DFT results

When InTe (R-3m) is calculated with GW (G₀W₀@r²SCAN), the calculated bandgap energy is 1.2 eV. In experiments on InTe (tetragonal TlSe-type, I4/mcm), the band gap is 0.4 eV (77 K, scanning tunnelling spectroscopy).